First-principles data

Formula & Space group & Method & Mean atomic volume [Å³ per atom] & expt. \\
\hline
Al2O3 & R-3m & r2SCAN+rVV10 & 10.1 & Al2O3 (R-3c): volume 8.50 Å³/atom (diffraction) \\